{"formula": "K2NaInSb2", "sg": "Cmce", "case": "Ga substituting for In, 1 in 4", "xc": "r2SCAN", "lattice constant a [Å]": 14.02, "lattice constant b [Å]": 16.39, "lattice constant c [Å]": 7.005, "mean distance from the doped site to its 4 nearest neighbours [Å]": 2.817, "change in volume per atom [%]": -1.459}
{"formula": "beta-PbO", "sg": "Pbcm", "case": "Si substituting for Pb, 1 in 16", "xc": "r2SCAN+rVV10", "lattice constant a [Å]": 5.863, "lattice constant b [Å]": 5.416, "lattice constant c [Å]": 4.783, "mean distance from the doped site to its 4 nearest neighbours [Å]": 2.057, "change in volume per atom [%]": -1.311}
{"formula": "Sr2MgPt2Sn3", "sg": "Cm", "case": "Bi substituting for Sn (site 3 of 3), 1 in 12", "xc": "r2SCAN", "lattice constant a [Å]": 11.61, "lattice constant b [Å]": 4.441, "lattice constant c [Å]": 7.686, "mean distance from the doped site to its 3 nearest neighbours [Å]": 2.902, "change in volume per atom [%]": 0.692}
{"formula": "TiMo2Si2C5", "sg": "R3m", "case": "vanadium substituting for titanium, 1 in 4", "xc": "r2SCAN", "lattice constant a [Å]": 3.163, "lattice constant c [Å]": 40.56, "mean distance from the doped site to its 4 nearest neighbours [Å]": 1.931, "change in volume per atom [%]": -0.725}
{"formula": "ScCoAl5", "sg": "P4/mmm", "case": "Fe_{Co} defect, 1 in 4", "xc": "r2SCAN", "lattice constant a [Å]": 4.105, "lattice constant c [Å]": 6.639, "mean distance from the doped site to its 8 nearest neighbours [Å]": 2.414, "change in volume per atom [%]": 0.227}
{"formula": "Co2AlGe", "sg": "P4/mmm", "case": "In substituting for Ge, 1 in 8", "xc": "r2SCAN", "remark": "doubtful: the cells may be in different spin or electronic states, so their differences needn't come from the stated change", "lattice constant a [Å]": 4.031, "lattice constant c [Å]": 2.894, "mean distance from the doped site to its 12 nearest neighbours [Å]": 2.672, "change in volume per atom [%]": 2.892}
{"formula": "Pt9AlSn2", "sg": "P4/mmm", "case": "Ni_{Pt} defect (site 3 of 4), 1 in 36", "xc": "r2SCAN", "lattice constant a [Å]": 3.973, "lattice constant c [Å]": 11.92, "mean distance from the doped site to its 12 nearest neighbours [Å]": 2.795, "change in volume per atom [%]": -0.575}
{"formula": "Mn3Al9Si", "sg": "P6_3/mmc", "case": "vanadium substituting for manganese, 1 in 6", "xc": "r2SCAN", "lattice constant a [Å]": 7.478, "lattice constant c [Å]": 7.744, "mean distance from the doped site to its 12 nearest neighbours [Å]": 2.607, "change in volume per atom [%]": 1.322}
{"formula": "FeNb2O6", "sg": "C2/m", "xc": "HSE06", "lattice constant a [Å]": 9.816, "lattice constant b [Å]": 3.767, "lattice constant c [Å]": 6.641, "density [g/cm³]": 5.012, "mean distance to the nearest neighbour [Å]": 1.861, "β of the conventional cell [°]": 114.3}
{"formula": "Rb2AgBiCl6", "sg": "I4/m", "case": "Se substituting for Cl (4-fold site), 1 in 18", "xc": "r2SCAN", "lattice constant a [Å]": 7.374, "lattice constant c [Å]": 11.07, "mean distance from the doped site to its 2 nearest neighbours [Å]": 2.602, "change in volume per atom [%]": -0.244}
{"formula": "hexagonal MnCoGe", "xc": "r2SCAN", "lattice constant a [Å]": 4.066, "lattice constant c [Å]": 5.331, "measured": "a = 4.087, c = 5.316 Å (hexagonal Ni2In-type, X-ray diffraction)"}
{"formula": "Ba3Pd7In2", "sg": "C2/m", "case": "Pb_{In} defect, 1 in 6", "xc": "PBEsol", "lattice constant a [Å]": 10.04, "lattice constant b [Å]": 5.786, "lattice constant c [Å]": 9.379, "mean distance from the doped site to its 6 nearest neighbours [Å]": 2.757, "change in volume per atom [%]": 0.554}
{"formula": "Pb3S2Se", "sg": "P21/m", "xc": "r2SCAN", "lattice constant a [Å]": 7.401, "lattice constant b [Å]": 4.272, "lattice constant c [Å]": 10.47, "density [g/cm³]": 7.672, "mean distance to the nearest neighbour [Å]": 3.004, "β of the conventional cell [°]": 90.06}
{"formula": "Hf2ZrAgN", "sg": "P2/m", "case": "C substituting for N, 1 in 6", "xc": "r2SCAN", "lattice constant a [Å]": 4.414, "lattice constant b [Å]": 4.416, "lattice constant c [Å]": 4.475, "mean distance from the doped site to its 6 nearest neighbours [Å]": 2.222, "change in volume per atom [%]": 0.710}
{"formula": "Fe2CoPt3", "sg": "P4/mmm", "case": "Pd_{Pt} defect (site 3 of 4), 8.33% Pd", "xc": "PBEsol", "lattice constant a [Å]": 2.675, "lattice constant c [Å]": 22.22, "mean distance from the doped site to its 12 nearest neighbours [Å]": 2.651, "change in volume per atom [%]": 0.103}
{"formula": "Ga3BP4", "sg": "P-4m2", "case": "Zn_{Ga} defect (site 2 of 2), 1 in 12", "xc": "r2SCAN", "lattice constant a [Å]": 3.647, "lattice constant c [Å]": 10.74, "mean distance from the doped site to its 4 nearest neighbours [Å]": 2.313, "change in volume per atom [%]": -0.446}
{"formula": "arsenopyrite-type IrN2", "case": "Sr_{Ir} defect, 1 in 12", "xc": "PBEsol", "lattice constant a [Å]": 4.873, "lattice constant b [Å]": 4.920, "lattice constant c [Å]": 4.899, "mean distance from the doped site to its 6 nearest neighbours [Å]": 2.362, "change in volume per atom [%]": 4.010}
{"formula": "Fe2CoNi4", "sg": "I4/mmm", "case": "Ru_{Fe} defect, 25% Ru", "xc": "PBEsol", "lattice constant a [Å]": 2.472, "lattice constant c [Å]": 24.50, "mean distance from the doped site to its 12 nearest neighbours [Å]": 2.491, "change in volume per atom [%]": 1.057}
{"formula": "YAP (YAlO3)", "case": "P_{O} defect (4-fold site), 8.33% P", "xc": "r2SCAN", "lattice constant a [Å]": 5.336, "lattice constant b [Å]": 7.901, "lattice constant c [Å]": 5.268, "mean distance from the doped site to its 2 nearest neighbours [Å]": 2.287, "change in volume per atom [%]": 9.118}
{"formula": "rutile (TiO2)", "case": "Ir_{Ti} defect, 1 in 8", "xc": "r2SCAN", "lattice constant a [Å]": 4.601, "lattice constant c [Å]": 2.967, "mean distance from the doped site to its 6 nearest neighbours [Å]": 1.996, "change in volume per atom [%]": 0.653}
{"formula": "GeGaSbSe", "case": "freestanding sheet", "xc": "r2SCAN", "lattice constant a [Å]": 3.961, "height between the outermost atoms [Å]": 4.741}
{"formula": "Sc2GaAl3N6", "sg": "P4mm", "case": "Ti_{Sc} defect (site 1 of 2), 1 in 8", "xc": "r2SCAN", "lattice constant a [Å]": 3.008, "lattice constant c [Å]": 12.63, "mean distance from the doped site to its 6 nearest neighbours [Å]": 2.100, "change in volume per atom [%]": -1.014}
{"formula": "Ag6GaSn", "sg": "P4/mmm", "case": "Pd_{Ag} defect (next to 8 Ag and 4 Ga), 1 in 24", "xc": "r2SCAN", "lattice constant a [Å]": 4.154, "lattice constant c [Å]": 8.245, "mean distance from the doped site to its 12 nearest neighbours [Å]": 2.841, "change in volume per atom [%]": -0.579}
{"formula": "Y3GeTe2", "sg": "C2/m", "xc": "r2SCAN", "lattice constant a [Å]": 7.437, "lattice constant b [Å]": 12.86, "lattice constant c [Å]": 7.513, "density [g/cm³]": 5.820, "mean distance to the nearest neighbour [Å]": 2.947, "β of the conventional cell [°]": 109.3}
{"formula": "Hf2Cu2Ga", "sg": "P4/mbm", "case": "Sn substituting for Ga, 1 in 6", "xc": "r2SCAN", "lattice constant a [Å]": 6.558, "lattice constant c [Å]": 3.857, "mean distance from the doped site to its 4 nearest neighbours [Å]": 2.634, "change in volume per atom [%]": 1.172}
{"formula": "Pb2CdSnTe4", "sg": "R3m", "xc": "HSE06", "lattice constant a [Å]": 4.510, "lattice constant c [Å]": 43.93, "density [g/cm³]": 7.442, "mean distance to the nearest neighbour [Å]": 3.145, "shortest distance between two atoms [Å]": 3.035}
{"formula": "Mn2Co4AlGe", "sg": "R-3m", "xc": "r2SCAN", "lattice constant a [Å]": 4.011, "lattice constant c [Å]": 19.65}
{"formula": "pyrochlore In2Ge2O7", "case": "Pt_{In} defect, 1 in 8", "xc": "HSE06", "lattice constant a [Å]": 9.717, "mean distance from the doped site to its 2 nearest neighbours [Å]": 2.021, "change in volume per atom [%]": -0.058}
{"formula": "Mg3CdZn2Te6", "sg": "Cm", "xc": "r2SCAN", "lattice constant a [Å]": 19.64, "lattice constant b [Å]": 4.489, "lattice constant c [Å]": 9.019, "β of the conventional cell [°]": 103.5}
{"formula": "D022 TaAl3", "xc": "r2SCAN", "lattice constant a [Å]": 3.834, "lattice constant c [Å]": 8.500, "density [g/cm³]": 6.960, "mean distance to the nearest neighbour [Å]": 2.711, "mean distance from Ta to its 12 nearest neighbours [Å]": 2.812, "measured": "a = 3.84 Å (tI8), density = 7.02 g/cm³ (298 K)"}
{"formula": "ZrIr", "sg": "Cmcm", "xc": "r2SCAN", "lattice constant a [Å]": 3.428, "lattice constant b [Å]": 19.69, "lattice constant c [Å]": 4.338, "density [g/cm³]": 12.86, "mean distance to the nearest neighbour [Å]": 2.720, "shortest distance between two atoms [Å]": 2.702}
{"formula": "NaAg2TlSe2", "sg": "P-3m1", "xc": "HSE06", "lattice constant a [Å]": 4.528, "lattice constant c [Å]": 8.420, "density [g/cm³]": 6.676, "mean distance to the nearest neighbour [Å]": 2.856, "shortest distance between two atoms [Å]": 2.615}